Computed values

DFT-PBEsol predicts that Mo₄Ru₃Al (Pmmm) has a volume of 14.6 Å³ per atom.
DFT-r2SCAN predicts that Ta₄SnC₂As (P6̄m2) (+1.6% biaxial strain in the (0001) plane) has a strain perpendicular to the (0001) plane of -1.563 %.
M06-SX predicts that Mn₂CoZn (F4̄3m) (remark: not the ground state) has a calculated E_g of 0.00 eV.
DFT-PBEsol gives Mg₆Si₂NF (Fm3̄m) (remark: without LO-TO splitting) a highest phonon wavenumber at q = 0 (without LO–TO splitting) of 572 cm⁻¹.
DFT-r2SCAN gives Ti₃Ru₃IrPt₂Sn₃ (Imm2) a length of lattice vector a of 4.154 Å, a unit cell dimension b of 12.44 Å, a lattice parameter c of 7.328 Å, a calculated density of 12.14 g/cm^3, a nearest-neighbor distance averaged over all atoms of 2.744 Å and a minimum first-shell coordination distance d_min of Ti of 2.710 Å.
GW (G0W0@r2SCAN) predicts that Na₂CdGeSe₃Te (Cm) has a calculated min. direct gap of 2.163 eV.
DFT (LDA) gives Nb₃Co₃Pt₂ (Pmm2) (on the lattice of Mo3Co3Pt2) an average DOS within approximately ±0.2 eV of the Fermi level of 1.034 states/eV per atom, a spin polarization near E_F of -28.59 % and a max. atomic spin moment m_s of 1.163 μB.
DFT-HSE06 gives Na2Zn3Cd5P2As4 (Fmm2) a volume of 23.5 Å³ per atom.
vdW-DF2 gives Cu2ZnTiTe4 (Aem2) a magnetic moment of 0.02 Bohr magnetons per atom.
DFT (LDA) predicts that half-Heusler HfPtPb (F4̄3m) has a volume of 21.2 Å³ per atom.
DFT-PBEsol predicts that alpha-Na₂UO₄ (+1.5% shear strain between [010] and [100]) (remark: without LO-TO splitting) has a highest phonon wavenumber at q = 0 (without LO–TO splitting) of 747 cm⁻¹.
DFT-PBEsol gives Cr₂Ru₃Ga (P4/mmm) a ΔE_f of -0.02 eV atom⁻¹.
DFT-HSE06 gives HgZn4S3Se2 (Imm2) (+2.4% biaxial strain in the (100) plane, other dimensions held) a nearest-neighbor distance averaged over all atoms of 2.448 Å, a minimum first-shell coordination distance d_min of Zn of 2.395 Å and a largest Zn–ligand distance in the first coordination shell of 2.504 Å.
r2SCAN+rVV10 predicts that Ni2CoTaO6 (R3) (remark: doubtful: it includes the strain energy of another functional's geometry) has a ΔE_f of -1.85 eV atom⁻¹.
Measurements on NpO2 (Fm-3m) find a volume of 13.37 Å³/atom (diffraction). HSEsol gives NpO₂ (Fm3̄m) a volume of 12.9 Å³ per atom.
DFT-r2SCAN gives BaAuSeF (P4/nmm) (on the lattice of BaAgSeF) an effective mass of electrons of 0.30 m_0.
PBEsol+DMFT gives Hf₄Co₂Cu (R3̄m) a largest paramagnetic-state d-shell local moment at long times of 0.243 μB, a highest instantaneous on-site magnetic moment of the d electrons of 1.456 μB and a quasiparticle mass enhancement of 1.171.
DFT-HSE06 predicts that ordered GeSe₀.₂₅Te₀.₇₅ (Pmc2₁) (+1.5% biaxial strain in the (001) plane) has a calculated E_g of 0.81 eV.
DFT (LDA) gives TiPbC₂ (P3m1) (on the lattice of GePbC2) a calculated E_g of 0.00 eV.
LDA (VWN) gives Nb₅Ir (Cmmm) (at 4 GPa) an average DOS within approximately ±0.2 eV of the Fermi level of 0.598 states/eV per atom.
DFT-PBEsol predicts that Rh₄NiCu₅ (P3m1) (on the lattice of Co4NiCu5) has a magnetic moment of 0.10 Bohr magnetons per atom.
PET-OMAD-S (machine-learned potential) gives ordered Cd₀.₂₅Hg₀.₇₅Te (I4̄2m) a volume of 34.5 Å³ per atom.
DFT-PBEsol predicts that ordered Ga₀.₁₂₅Sc₀.₈₇₅N (R3̄m) has a volume of 11.0 Å³ per atom.
DFT-r2SCAN predicts that ordered Hf₂Te₀.₅S₀.₅ (P6̄m2) (P-6m2 order with 50% unlike pairs) has a ΔE_f of -0.78 eV atom⁻¹.